## ZrLu2O5 (space group Cmcm)
r²SCAN results
heat of formation: -3.79 eV per atom

## WAl8Sc7F48 (space group R-3)
r²SCAN results
heat of formation: -3.94 eV per atom

## Al2Ni (space group I4/mmm)
r²SCAN results
heat of formation: -0.48 eV per atom

## rock-salt TiN (space group Fm-3m)
r2SCAN+rVV10 results
heat of formation: -2.02 eV per atom
observed: formation enthalpy -338 kJ/mol (cubic, 298 K)

## monazite PrPO4
r2SCAN+rVV10 results
heat of formation: -3.30 eV per atom
observed: formation enthalpy -1983 kJ/mol (powder, 298 K, oxide melt solution calorimetry)

## Sn4AgCs3 (space group Pmmn)
r2SCAN+rVV10 results
heat of formation: -0.36 eV per atom

## Pt3Y4 (space group I-43d)
r²SCAN results
heat of formation: -1.16 eV per atom

## Y3As2Te (space group I4/mmm)
r²SCAN results
heat of formation: -1.74 eV per atom

## AlTi12Si3C8 (space group P6_3/mmc)
r²SCAN results
heat of formation: -0.92 eV per atom

## monazite-type SrSeO4
r2SCAN+rVV10 results
heat of formation: -1.91 eV per atom
observed: formation enthalpy -1143 kJ/mol (298 K)

## Co2Th3Si3 (space group Cmcm)
r²SCAN results
heat of formation: -0.66 eV per atom

## AlAu6Mg8 (space group Pm-3m)
r²SCAN results
heat of formation: -0.49 eV per atom

## AgIrTe4 (space group P21/c)
r²SCAN results
heat of formation: -0.20 eV per atom

## MnRu5Al4 (space group P4/mmm)
r²SCAN results
heat of formation: -0.60 eV per atom

## defect chalcopyrite Al2CdTe4
r²SCAN results
heat of formation: -0.58 eV per atom

## Ga7Ag16TlB8Se32 (space group I-4)
HSE results
heat of formation: -0.35 eV per atom